Simulation summary

compound  space group  system  method  remark  result  experiment
CuRu3  R-3m  -  DFT-PBEsol  -  average DOS within approximately ±0.2 eV of the Fermi level 0.885 states/eV per atom  -
TiO<sub>2</sub>  P4<sub>2</sub>/nmc  -  GW (G0W0@PBE)  -  calculated E<sub>g</sub> 3.85 eV  TiO2 (anatase, I41/amd): band gap = 3.2 eV
CoIr<sub>2</sub>Si<sub>6</sub>  I4/mmm  -  PET-OMat-S (machine-learned potential)  -  bulk modulus 163 GPa  -
BiInS2Te  Imm2  at 4 GPa  DFT-PBE  -  volumetric mass density 6.225 g/cm3; mean distance to the closest neighbouring atom 2.625 Å; shortest S nearest-neighbour distance 2.513 Å; distance from S to its farthest first-shell neighbor 2.620 Å; (V − V<sub>0</sub>)/V<sub>0</sub> -29.92 %  -
AlPS<sub>4</sub>  I222  biaxially strained by +0.8% in the (001) plane  MACE-MPA-0+D3(BJ) (machine-learned potential)  doubtful: it relaxed to a cell whose proportions differ from the given one's by over 8%  lowest ω<sub>opt</sub>(Γ) (< 0 if imaginary) 62.67 1/cm  -
InSbSeTe2  -  sheet, -0.5% biaxial strain in its plane  LAK  doubtful  VBM depth below vacuum 5.55 eV  -
Pt<sub>6</sub>GaPb  P4/mmm  -  PET-OMAD-S (machine-learned potential)  -  elastic tensor component C<sub>44</sub> 60.32 GPa; polycrystalline Poisson's ratio ν (Hill average) 0.377; polycrystalline longitudinal elastic wave velocity v<sub>l</sub> 3.719 km s⁻¹; transverse elastic wave velocity in the polycrystal 1.651 km s⁻¹; θ<sub>D</sub> from the mean sound velocity 221.0 K  -
InAlPAs  Pmm2  in the unit cell of InAlPSb  DFT-PBE  -  θ<sub>D</sub> from the mean sound velocity 316.3 K  -
D022 TaAl3  I4/mmm  -  MACE-MPA-0 (machine-learned potential)  -  G<sub>VRH</sub> 115.2 GPa; VRH Young's modulus 279.0 GPa; elastic tensor component C<sub>11</sub> 252.9 GPa; elastic tensor component C<sub>12</sub> 154.5 GPa; elastic tensor component C<sub>13</sub> 71.30 GPa; elastic tensor component C<sub>33</sub> 347.6 GPa  -
AgVF<sub>6</sub>  P4<sub>2</sub>nm  -  PBE+U  -  ΔE<sub>f</sub> -2.49 eV atom⁻¹  -
TaTiC<sub>2</sub>  P4/mmm  +1.6% [100] uniaxial strain  DFT (LDA)  -  calculated E<sub>g</sub> 0.00 eV  -
ordered CdS0.25Se0.25Te0.5  P3m1  P3m1-ordered, unlike-pair fraction 10%  hybrid DFT (HSE06)  doubtful: it includes the strain energy of another functional's geometry  total energy with respect to the P3m1 configuration with 20% unlike-atom pairs -0.905 meV per atom  -
hcp Zn  P6<sub>3</sub>/mmc  +1% [0001] uniaxial strain  PET-OMat-S (machine-learned potential)  -  atomic volume 15.1 Å^3/atom  unstrained Zn (P63/mmc): volume = 15.21 Å³/atom (diffraction)
Pb<sub>3</sub>Mg<sub>3</sub>S<sub>2</sub>Se<sub>4</sub>  P4mm  -  DFT (r2SCAN)  -  atomic volume 24.7 Å^3/atom  -
SnSi<sub>7</sub>C<sub>8</sub>  Pm  [010], [100] shear strain component = +1.5%  DFT-PBEsol  -  mean distance to the closest neighbouring atom 1.892 Å; shortest Si nearest-neighbour distance 1.822 Å; distance from Si to its farthest first-shell neighbor 1.964 Å  -
VOF<sub>3</sub>  Pnc2  -  PBE+D3(BJ)  -  unit-cell edge length a 4.879 Å; b-axis lattice constant 4.924 Å; unit-cell parameter c 11.49 Å; volumetric mass density 2.982 g/cm3; mean distance to the closest neighbouring atom 1.777 Å; shortest F nearest-neighbour distance 1.721 Å  VOF3 (phase not stated): density = 2.459 g/cm³ (293 K, pycnometry)
Ag<sub>2</sub>ClBr  Imma  +3.6% biaxial strain parallel to (001), zero out-of-plane strain  GFN1-xTB (tight binding)  -  calculated E<sub>g</sub> 1.72 eV  -
GaAl<sub>2</sub>AsSb<sub>2</sub>  Imm2  -  PBEsol+D3(BJ)  -  directional harmonic mean hole mass ⟨1/m<sub>h</sub>*⟩⁻¹ 0.126 m_e  -
GaN  P6<sub>3</sub>/mmc  -  DFT-PBE  doubtful: it includes the strain energy of another functional's geometry  energy difference ΔE with respect to the wurtzite phase 609.4 meV per atom  -
CsGaOSe  Pmm2  P = 2 GPa  DFT-PBEsol  -  distance from O to its farthest first-shell neighbor 1.940 Å; (V − V<sub>0</sub>)/V<sub>0</sub> -4.347 %  -
InGa<sub>5</sub>N<sub>6</sub>  R3  -  PBEsol+D3  -  m<sub>e</sub>* 0.14 m_e  -
Hf<sub>5</sub>Ti<sub>3</sub>N<sub>8</sub>  C2/m  [010], [001] shear strain component = +3.6%  DFT-PBEsol  -  mean distance to the closest neighbouring atom 2.161 Å; shortest Ti nearest-neighbour distance 2.146 Å; distance from Ti to its farthest first-shell neighbor 2.211 Å  -
Au<sub>4</sub>InSb  R3  -  PET-OMAD-S (machine-learned potential)  -  atomic volume 19.6 Å^3/atom  -
Hg<sub>3</sub>S<sub>2</sub>Te  C2  C2 atomic arrangement with 13% mixed pairs  MACE-MPA-0+D3(BJ) (machine-learned potential)  -  ΔE<sub>f</sub> -0.16 eV atom⁻¹  -
GeZrO3  Amm2  -  DFT (r2SCAN)  -  calculated lowest direct bandgap 3.339 eV  -
Al<sub>3</sub>Ag  Pm-3m  -  MACE-MPA-0 (machine-learned potential)  -  polycrystalline longitudinal elastic wave velocity v<sub>l</sub> 4.454 km s⁻¹; transverse elastic wave velocity in the polycrystal 1.536 km s⁻¹; θ<sub>D</sub> from the mean sound velocity 203.5 K  -
hcp Ag  -  initial structure: hcp  GFN1-xTB (tight binding)  -  energy relative to the P63/mmc phase 1.06 meV per atom  -
Li3Zn  Fm-3m  on the lattice of Li3Au  PBE+SOC  -  average DOS within approximately ±0.2 eV of the Fermi level 0.444 states/eV per atom; mean Fermi velocity ⟨v<sub>F</sub>⟩ 7.530 10⁵ m/s  -
TiWCo6  P4/mmm  +1.5% biaxial strain in the (001) plane  DFT-PBE  -  average DOS within approximately ±0.2 eV of the Fermi level 1.009 states/eV per atom; total energy per atom referenced to zero strain 5.867 meV per atom; mean in-plane stress (negative in compression) 5.406 GPa  -
MoWSSe<sub>3</sub>  P3m1  +3% strain along [0001], no Poisson relaxation  GFN1-xTB (tight binding)  doubtful: it relaxed to a cell whose proportions differ from the given one's by over 8%  calculated lowest direct bandgap 0.826 eV  -
rock-salt NbC  Fm-3m  -  AM05  -  atomic volume 11.0 Å^3/atom  volume = 11.16 Å³/atom (diffraction)
NaO  P63/mmc  -  PBEsol+D3(BJ)  doubtful: it includes the strain energy of another functional's geometry  energy relative to the P-62m phase 707.8 meV per atom  -